ordered Mg0.5Cd0.25Zn0.25S (Cm), at 1.5 GPa; HSE06; calculated minimum vertical band gap 3.330 eV
C8H6S2 (P21/c); HSE06+D3; calculated minimum vertical band gap 3.588 eV; hole effective mass m_h* harmonically averaged over directions 5.056 m0
Y2NiZnO6 (R-3); mTASK; calculated minimum vertical band gap 2.134 eV
Ga5Al2P4Sb3 (R3m); HSE06; calculated minimum vertical band gap 0.260 eV
GeSiCSn (I212121), -1% uniaxial strain along [010]; HSEsol; calculated minimum vertical band gap 1.337 eV
Bi4As2Se3 (P-3m1), -0.75% uniaxial strain along [1-100]; HSE06+D3; calculated minimum vertical band gap 0.753 eV; strain-induced change in total energy 0.535 meV/atom; stress along the uniaxial loading direction (positive for tension) -0.636 GPa
arsenopyrite-type IrN2, +1% uniaxial strain along [010]; GLLB-SC; calculated minimum vertical band gap 1.223 eV
C14H8N2 (P21), at 3 GPa; TASK (remark: doubtful: this method may have relaxed the cell to another structure than the given one); calculated minimum vertical band gap 2.873 eV
Ca2GeS4 (P21/m), -1.2% uniaxial strain along [001]; revPBE0; calculated minimum vertical band gap 4.164 eV
C6F8O4 (P-1), +3% uniaxial strain along [100]; HSE06+D3; calculated minimum vertical band gap 4.582 eV
ordered YAl0.25In0.75O3 (P-1); HSE06; calculated minimum vertical band gap 4.715 eV
SbNO2F6 (Cmmm), at 8 GPa; r2SCAN+D3(BJ); calculated minimum vertical band gap 4.501 eV
C7H7NO3S (P-1), at 6 GPa; SCAN0; calculated minimum vertical band gap 3.577 eV
ordered Cs0.5Rb0.5Cu2Cl2I (Pm); HSE06; calculated minimum vertical band gap 3.450 eV
NaMgSb (P4/nmm); GW (G0W0@LDA); calculated minimum vertical band gap 1.767 eV
Ag2GeS3 (Cmc21), +2.4% biaxial strain in the (100) plane; evGW0@r2SCAN; calculated minimum vertical band gap 1.831 eV; vs experiment: unstrained Ag2GeS3 (Cmc21): smallest direct gap = 2.13 eV (powder, UV-vis diffuse reflectance)